Simulation summary

TaMoAs2I2 (Cm), freestanding sheet, 1 ML | PBE+D3(BJ) (remark: doubtful) | electron work function: 3.38 eV
As2Sb2Br3Cl3I6, sheet | revPBE (remark: doubtful) | E_vac − E_VBM: 6.66 eV
ordered Zr0.5Ti0.5C (P4/mmm) | DFT (PBE) | electronic DOS in a window of about ±0.4 eV centered on the Fermi energy: 0.165 states/eV per atom
low quartz (silica) | optB88-vdW (remark: doubtful: it includes the strain energy of another functional's geometry) | formation enthalpy: -2.79 eV per atom [measured: formation enthalpy = -910.9 kJ/mol (298 K, Kubaschewski thermochemical tables)]
Nb2CS2, freestanding sheet | DFT-LDA | electron work function: 5.75 eV
magnesium lanthanum titanium oxide MgLa2TiO6 (R-3), (11-20) surface, 8.4-Å-thick slab | DFT (PBE) (remark: doubtful: it includes the strain energy of another functional's geometry) | surface energy γ: 0.98 J/m2
NaNCO (R3m), (11-20) surface, 3.5-Å-thick slab | DFT (PBE) | E_vac − E_VBM: 6.54 eV
Ge2Si (I4/mmm), sheet, 4 layers | rev-vdW-DF2 | cleavage energy Ecl: 0.76 J/m2
aluminum tantalate (AlTaO4) (C2/c), (010) surface, 15.0-Å-thick slab | revTPSS | E_vac − E_CBM: 3.84 eV
Au2MgZnPt8 (Cm) | DFT-LDA | electronic DOS in a window of about ±0.4 eV centered on the Fermi energy: 0.714 states/eV per atom
SRO (SrRuO3) (Cmcm), N at the O position (5-fold site), 16.7% N substitution | DFT (PBE) | electronic DOS in a window of about ±0.4 eV centered on the Fermi energy: 0.593 states/eV per atom
ZrSi2 (Cmcm), (001) surface, 5.5 Å film | DFT (r2SCAN) | electron work function: 4.31 eV [measured: ZrSi2 (Cmcm): work function = 3.9 eV (approximate mid-value of reported values)]
ordered Si0.5Ge0.5 (P3m1), (11-20) surface, hydrogen-terminated film, 3.9 Å thick | DFT (PBEsol) | E_vac − E_VBM: 4.97 eV
yttrium scandium aluminum nitride YScAlN3 (P3m1), (11-20) surface, 9.5-Å-thick slab | DFT-LDA | mean distance to the closest neighbouring atom: 2.030 Å | distance between the top and bottom atomic planes of the slab: 8.528 Å | shortest interatomic contact: 1.860 Å
TiWO5 (Pmn21), (100) surface, 3.8 Å film | HSEsol | computed energy band gap: 4.25 eV
iron nickel boride FeNiB2 (Pmn21), neutral Fe monovacancy, 32-atom cell, μi = μi(pure element) | MACE-MPA-0 (machine-learned potential) | E_f: 1.35 eV
LaY (P-6m2) | DFT-LDA | formation enthalpy: 0.04 eV per atom
CdPbSSe (R3m), (11-20) surface, 8.2-Å-thick slab | DFT (PBEsol) | E_vac − E_CBM: 3.68 eV
alpha-germanium telluride | DFT (r2SCAN) | cell length a: 4.178 Å | lattice constant c: 10.97 Å | density: 6.015 g/cm³ | mean distance to the closest neighbouring atom: 2.811 Å | shortest interatomic contact: 2.811 Å [measured: a = 4.156, c = 10.663 Å (rhombohedral, hexagonal axes), density = 6.2 g/cm³ (rhombohedral, low-temperature, experimental density)]
molybdenum phosphide (MoP) (P-6m2), (11-20) surface, 9.6-Å-thick slab | MS2 | electron work function: 4.58 eV
gallium aluminum arsenide Ga2AlAs3 (Imm2), (010) surface, 18.1-Å-thick slab | DFT (PBEsol) | E_vac − E_VBM: 5.10 eV
NbWSe4 (P-6m2) | rVV10 | cell length a: 3.427 Å | lattice constant c: 13.07 Å
Ti2GaAl (Cmmm), neutral Al vacancy, 32-atom cell, from the pure elements | DFT (PBE) | E_f: 2.47 eV
platinum palladium silicide PtPdSi (F-43m), neutral Pd-on-Pt antisite, supercell of 24 atoms | DFT (PBE) (remark: doubtful) | electronic DOS in a window of about ±0.4 eV centered on the Fermi energy: 0.398 states/eV per atom